Simulation summary

rhombohedral Cu4AgRh (R-3m, No. 166); r2SCAN (remark: doubtful); density of states within about 0.2 eV of the Fermi energy 0.623 states/eV per atom
cubic ZnSO4 (F-43m, No. 216), external pressure of 3 GPa; PET-OMat-S (machine-learned potential); average volume per atom 19.4 Å3/atom [experiment: ZnSO4 (Pnma) at ambient pressure: volume 11.55 Å³/atom (diffraction)]
orthorhombic Zn5SSe2Te2 (Imm2, No. 44), -2.4% axial strain in the [100] direction; r2SCAN; reciprocal of the direction-averaged inverse hole effective mass 0.278 mₑ; E_strained − E_unstrained 3.738 meV atom⁻¹; σ_uniaxial (tensile > 0) -2.005 GPa
CdI2-type NiO2; PBE+D3(BJ) (remark: doubtful); static relative permittivity 15.6